DFT results

DFT (r2SCAN) run on w-BN (No. 186), +1% uniaxial strain parallel to [0001] (remark: without LO-TO splitting) finished: top zone-centre optical mode = 1138 cm⁻¹ [lab value: unstrained BN (hexagonal, AA' stacking, P63/mmc): highest zone-centre phonon 1367 cm⁻¹ (infrared spectroscopy)]
rigid-ion Morse (force field) run on SnGeO₄ (No. 31) finished: V/N = 10.6 A^3/atom